{"compound": "diamond-cubic germanium", "method": "PBEsol, Reuss's bound at 300 K, on the crystal relaxed again in that", "bulk modulus [GPa]": 65, "experiment": "bulk modulus = 76 GPa (isotropic aggregate from single-crystal data)"}
{"compound": "scheelite zirconium germanate", "method": "HSE06+D3", "bulk modulus [GPa]": 242, "experiment": "bulk modulus = 238 GPa (high-pressure angle-dispersive powder X-ray diffraction)"}